Simulation summary

crystal  space group  system  functional  remark  result  lab value
Ti2CS2  I4/mmm, tetragonal  in the unit cell of Hf2CS2  r²SCAN+rVV10  -  density of states within about 0.2 eV of the Fermi level 0.357 states/eV per atom  -
HfTaSn2S8 (hafnium tantalum tin sulfide)  -  2D sheet  DFT-PBEsol  -  density of states within about 0.2 eV of the Fermi level 0.140 states/eV per atom  -
Al  Im-3m  -  DFT-PBE  -  density of states within about 0.2 eV of the Fermi level 0.434 states/eV per atom; energy relative to the fcc structure 95.63 meV/atom  -
Li4Ag2ZnSn intermetallic  R3m, rhombohedral  in the unit cell of Li4Ag2ZnGe  revTPSS  -  density of states within about 0.2 eV of the Fermi level 0.265 states/eV per atom  -
Au3Ag3In2  Pmm2  -  DFT-PBEsol  -  density of states within about 0.2 eV of the Fermi level 0.261 states/eV per atom  -
rock-salt TaC  Fm-3m  -  DFT-PBE  -  density of states within about 0.2 eV of the Fermi level 0.321 states/eV per atom; mean Fermi velocity 9.455 10⁵ m/s; shear modulus (Hill average) 221.7 GPa; Young's modulus (Hill average) 543.5 GPa; elastic constant C11 729.5 GPa; elastic constant C12 131.0 GPa  shear modulus = 220 GPa (B1, 300 K), Young's modulus = 579 GPa, C11 = 595 GPa (B1, single crystal, ultrasonics), C12 = 150 GPa (B1, single crystal, neutron data)
CoPt3AgCd3 intermetallic  P4mm, tetragonal  -  DFT-PBE  -  density of states within about 0.2 eV of the Fermi level 0.685 states/eV per atom; spin polarisation near the Fermi level -50.11 %; largest spin moment on one atom 1.661 μB  -
CaZn2 intermetallic  P6/mmm, hexagonal  (0001) biaxial strain, ε = +2%  rSCAN  -  density of states within about 0.2 eV of the Fermi level 0.608 states/eV per atom; mean Fermi velocity 5.942 10⁵ m/s  -
Pt2Bi  P4/nmm  +1% biaxial strain in the (100) plane  DFT-PBE  -  density of states within about 0.2 eV of the Fermi level 0.506 states/eV per atom; energy relative to the unstrained cell 0.620 meV/atom; mean in-plane stress, positive in tension 0.401 GPa  -
ZrAs  F-43m  -  DFT (r2SCAN)  -  density of states within about 0.2 eV of the Fermi level 0.585 states/eV per atom; mean Fermi velocity 4.955 10⁵ m/s  -
B1 CdSe  -  -  PW91  doubtful  density of states within about 0.2 eV of the Fermi level 0.159 states/eV per atom  -
CoAuGe2 (cobalt gold germanide)  Pmn21, orthorhombic  [100] axis strained uniaxially by -3%  DFT-PBE  -  density of states within about 0.2 eV of the Fermi level 0.406 states/eV per atom; energy relative to the unstrained cell 2.945 meV/atom; uniaxial stress, positive in tension -1.641 GPa  -
PbSi2 (lead silicide)  I4/mmm, tetragonal  in the unit cell of SnSi2  DFT-PBEsol  -  density of states within about 0.2 eV of the Fermi level 0.451 states/eV per atom  -
Ti2FeS2Se2  C2/m, monoclinic  5 GPa  GFN1-xTB (tight binding)  doubtful: it relaxed to a cell whose proportions differ from the given one's by over 8%  density of states within about 0.2 eV of the Fermi level 1.870 states/eV per atom  -
LiPt6Mg intermetallic  P4/mmm, tetragonal  in the unit cell of LiPt6Zn  DFT (r2SCAN)  -  density of states within about 0.2 eV of the Fermi level 0.699 states/eV per atom  -
Ti2Nb2MoN5  Cm  +1.2% biaxial strain in the (001) plane  DFT-PBEsol  -  density of states within about 0.2 eV of the Fermi level 0.446 states/eV per atom; energy relative to the unstrained cell 5.049 meV/atom; mean in-plane stress, positive in tension 6.871 GPa  -
PdGe (palladium germanide)  Pmma, orthorhombic  -  DFT-PBEsol  -  density of states within about 0.2 eV of the Fermi level 0.354 states/eV per atom  -
PdPtSbPb  P3m1  -  DFT-PBEsol  -  density of states within about 0.2 eV of the Fermi level 0.446 states/eV per atom; mean Fermi velocity 7.634 10⁵ m/s  -
MgSiN2  P-6m2, hexagonal  -  DFT (LDA)  -  density of states within about 0.2 eV of the Fermi level 0.542 states/eV per atom; mean Fermi velocity 2.288 10⁵ m/s  -
TaS2 (tantalum sulfide)  R-3m, rhombohedral  -  LDA (VWN)  -  density of states within about 0.2 eV of the Fermi level 0.487 states/eV per atom; mean Fermi velocity 5.327 10⁵ m/s  -
AuFe  R-3m  on the lattice of NiFe  SCAN  -  density of states within about 0.2 eV of the Fermi level 0.605 states/eV per atom; mean Fermi velocity 5.586 10⁵ m/s; spin polarisation near the Fermi level -63.90 %; largest spin moment on one atom 2.598 μB  AuFe (P4/mmm): ordered moment = 2.5 μB (film, for Fe)
V2MoRu intermetallic  Fm-3m, cubic  -  DFT (r2SCAN)  -  density of states within about 0.2 eV of the Fermi level 0.427 states/eV per atom  -
CdSnP2  R3m  -1.6% uniaxial strain along [1-100]  DFT-PBEsol  -  density of states within about 0.2 eV of the Fermi level 0.134 states/eV per atom; energy relative to the unstrained cell 1.012 meV/atom; uniaxial stress, positive in tension -0.750 GPa  -
NbMoS2Se2  P3m1  -  DFT-PBEsol  -  density of states within about 0.2 eV of the Fermi level 0.471 states/eV per atom  -
Cu5S4Se  R3m, rhombohedral  -  DFT-PBEsol  -  density of states within about 0.2 eV of the Fermi level 0.774 states/eV per atom  -
B2 NiGa  Pm-3m  -  revPBE  -  density of states within about 0.2 eV of the Fermi level 0.462 states/eV per atom; mean Fermi velocity 6.928 10⁵ m/s  -
Ga2NP  P3m1, trigonal  -  DFT (r2SCAN)  -  density of states within about 0.2 eV of the Fermi level 0.057 states/eV per atom  -
PbGeCSe  R3m  -  DFT (LDA)  -  density of states within about 0.2 eV of the Fermi level 0.359 states/eV per atom; mean Fermi velocity 7.821 10⁵ m/s  -
Ca2MgPdCd  Imm2  on the lattice of Ca2MgPdZn  DFT-PBEsol  -  density of states within about 0.2 eV of the Fermi level 0.580 states/eV per atom  -
NbWTe4 (niobium tungsten telluride)  -  2D sheet, both in-plane lattice constants changed by +2%  DFT (r2SCAN)  doubtful: the average over energy may be far from the value at the Fermi level itself, and can even change the other way  density of states within about 0.2 eV of the Fermi level 0.575 states/eV per atom  -
TaNb4N5 (tantalum niobium nitride)  P-6m2, hexagonal  (11-20) biaxial strain, ε = -2.4%  DFT-PBEsol  -  density of states within about 0.2 eV of the Fermi level 0.099 states/eV per atom; energy relative to the unstrained cell 30.30 meV/atom; mean in-plane stress, positive in tension -19.16 GPa  -
Mn3Co4  R-3m  -3% biaxial strain in the (0001) plane  AM05  -  density of states within about 0.2 eV of the Fermi level 1.409 states/eV per atom  -